Q: What does DFT-r2SCAN give for GaCsP2 (P21/c, monoclinic)?
A: The B_0 is 33 GPa.

Task: estimate the r2SCAN+U result for CuCrO4 (Cmcm).
Answer: ρ_calc 4.23 g/cm3 and decomposition energy (negative if stable) -36 meV/atom

Task: estimate the DFT-r2SCAN result for tetragonal PbTiO3 (P4mm).
Answer: average volume per atom 13 A^3/atom
As measured, it has a volume of 12.62 Å³/atom (298 K, diffraction).

Task: estimate the DFT-r2SCAN result for Sn3Cd3Cu2Rb10Sb2 (Cmcm, orthorhombic).
Answer: cutoff MFP giving half of the total lattice thermal conductivity at 300 K by the BTE with the r2SCAN meta-GGA 7.0 nm, average LTC at 300 K excluding isotope scattering, from r2SCAN Boltzmann transport calculations 0.44 W/m·K and proportion of heat-carrying phonon scattering due to four-phonon interactions in an r2SCAN BTE calculation at 300 K 15.0 %

Q: What does r2SCANh give for Cs2AgIn3Te6 (C2/c)?
A: The net magnetic moment μ is 0.0 μB/atom.

Q: What does linear response in r2SCAN give for ordered W0.25Mo0.75Re (C2, monoclinic)?
A: The electron-phonon interaction constant λ is 1.55.

Q: What does r2SCAN+rVV10, for the best-conducting or the mean polarisation give for Pd4Mg4Li2GeSb3 (Cmm2, orthorhombic)?
A: The lowest plasmon resonance energy (max-conductivity or avg. polarization) is 1.82 eV.

Q: What does DFT-r2SCAN give for an AlBiTeO6(11-24) slab (P-31c, trigonal)?
A: The surface energy σ is 1.0 J m⁻².

Q: What does DFT-r2SCAN give for Ga2ZnHf (P4/mmm, tetragonal)?
A: The electrical resistivity at 300 K is 8 μΩ cm.

Task: estimate the r2SCAN+rVV10 result for CuTe (Fm-3m, cubic).
Answer: a-axis plasma frequency 7.81 eV, Drude plasma frequency for E ∥ b 7.81 eV, unscreened plasma frequency along c 7.81 eV and largest plasma energy ħω_p along any direction 7.81 eV

Q: What does DFT-HSE06 give for RhRbTe2 (R-3m, rhombohedral)?
A: The calculated direct band gap is 1.27 eV and the calculated E_g (with SOC) is 0.71 eV.

Q: What does DFT-r2SCAN give for Ba4Pb3Ti4Nb4O24 (P-3m1)?
A: The formation enthalpy is -2.9 eV per atom.

Q: What does r2SCAN with spin-orbit coupling give for (NH4)2Pb2BiTe3F3 (R3m)?
A: The overall proportion of CBM spin polarization along one axis from r2SCAN is 50 % and the valley splitting energy at the top of the valence band with the r2SCAN meta-GGA is 0.000 meV.

Task: estimate the an index that was given by hand result for ScGdS3 (Pnma, orthorhombic) (gap: HSE06, wavelength: 193, period: 100, width: 30, height: 150) (remark: with an index that was given by hand).
Answer: wire-grid PER at 193 nm 41.5 dB, transmittance of the wire-grid polariser at a wavelength of 193 nm 27 %, refractive index n of the film at 193 nm 2.20 and k_film(193 nm) 1.27

Q: What does r2SCAN+rVV10 give for an IrTe3(10-2) slab (P21/c, monoclinic)?
A: The surface energy σ is 0.6 J m⁻².

Task: estimate the TASK result for CdZnP4 (Pc).
Answer: calculated energy difference ΔE_g between the smallest direct and fundamental band gaps in TASK 0.24 eV

Q: What does DFT-r2SCAN give for SnPt2Zn2O8 (Pm, monoclinic)?
A: The net magnetic moment μ is 0.0 μB/atom.

Task: estimate the r2SCAN+U with independent particles and r2SCAN+U's gap, where absorption reaches 1 per μm result for ScCuLa2O6 (P21/c, monoclinic) (remark: by direct transitions alone, 0.07 eV above the indirect gap).
Answer: threshold energy hν for an absorption coefficient of 1 per micron 1.58 eV

Q: What does rev-vdW-DF2 give for Ba3BiC3H3TeIF6 (P3, trigonal)?
A: The net magnetic moment μ is 0.0 μB/atom.

Task: estimate the r2SCAN+rVV10 result for a MnZn2RbCsTe4(211) slab (Ima2, orthorhombic).
Answer: surface energy σ 0.4 J m⁻²

Q: What does isotropic Eliashberg theory in r2SCAN give for Ti4TaN5 (I4/m)?
A: The r2SCAN superconducting transition temperature from isotropic Eliashberg theory is 15.5 K.

Q: What does DFT-r2SCAN give for Ir4TiLa2Si3 (P-4m2, tetragonal)?
A: The net magnetic moment μ is 0.0 μB/atom.

Q: What does r2SCAN+rVV10 give for La2TlI2 (P-3m1, trigonal)?
A: The net magnetic moment μ is 0.0 μB/atom.

Q: What does DFT-r2SCAN give for α-SrCN2?
A: The lattice contribution to the thermal conductivity along a at 300 K (Boltzmann transport, r2SCAN functional) is 4.25 W/m·K, the lattice thermal conductivity along the b axis at 300 K (BTE, r2SCAN) is 6.26 W/m·K, the lattice contribution to the c-axis thermal conductivity at 300 K from Boltzmann transport theory at the r2SCAN level is 3.22 W/m·K, the cutoff MFP giving half of the total lattice thermal conductivity at 300 K by the BTE with the r2SCAN meta-GGA is 16.2 nm, the average LTC at 300 K excluding isotope scattering, from r2SCAN Boltzmann transport calculations is 4.60 W/m·K and the proportion of heat-carrying phonon scattering due to four-phonon interactions in an r2SCAN BTE calculation at 300 K is 32.4 %.

Q: What does DFT-r2SCAN give for NiMn3Nb2 (P63/mmc, hexagonal)?
A: The rigidity modulus is 94 GPa and the Young's modulus is 228 GPa.

Task: estimate the AMSET without the carriers' screening of phonons (r2SCAN's bands fitted to HSE06's, with spin-orbit coupling) result for Ga12ZnRb4Sb4P6 (I-43m, cubic) (temperature: 600, bands: hse06, carriers: electrons, doping: 19).
Answer: μ_e (AMSET, 600 K) 133 cm²/Vs, AMSET electron mobility along the second-best axis at 600 K 133 cm²/Vs, fraction of electron scattering due to polar phonons in the pure crystal at 600 K 96 %, polar optical phonon scattering rate of electrons in the pure crystal at 600 K 45.3 per ps, electron drift mobility μ computed using AMSET at a carrier density of 10¹⁹ cm⁻³ and 600 K 109 cm²/Vs and electrical conductivity at an electron concentration of 10¹⁹ cm⁻³ and 600 K (AMSET) 174 S/cm

Task: estimate the r2SCAN+rVV10 result for a RhYSi2(110) slab (Cmcm, orthorhombic).
Answer: electron work function 3.5 eV

Task: estimate the DFT-r2SCAN result for Ba3ScN3 (C2/m).
Answer: net magnetic moment μ 0.0 μB/atom

Task: estimate the Meep, on r2SCAN result for Mg2La7N8 (R-3m, rhombohedral).
Answer: wire-grid PER at 193 nm 38.6 dB and transmittance of the wire-grid polariser at a wavelength of 193 nm 26 %

Q: What does HSE06+D3 give for InBi3S6 (R3m, rhombohedral)?
A: The calculated direct band gap is 1.27 eV, the ρ_calc is 6.51 g/cm3 and the decomposition energy (negative if stable) is 52 meV/atom.

Q: What does a fit to the RPA's screening (on r2SCAN's bands) give for NbTiO3N (P21, monoclinic)?
A: The screening parameter μ is 1.49 Å⁻¹.

Q: What does DFT-r2SCAN give for SnCa2 (I4/mmm, tetragonal)?
A: The ρ_calc is 3.60 g/cm3, the decomposition energy (negative if stable) is 337 meV/atom, the atomisation energy per atom is 2.90 eV per atom and the N(E_F) is 0.72 per eV per atom.
In experiments on SnCa2 (Pnma), the density is 3.47 g/cm³ (single crystal, 273 K).